Simulation summary

GeS (germanium monosulfide) [R3m], (0001)-plane biaxial strain: -3% | rev-vdW-DF2 | cell volume per atom 20.1 A^3/atom [experiment: unstrained GeS (Pnma): volume 20.48 Å³/atom (diffraction)]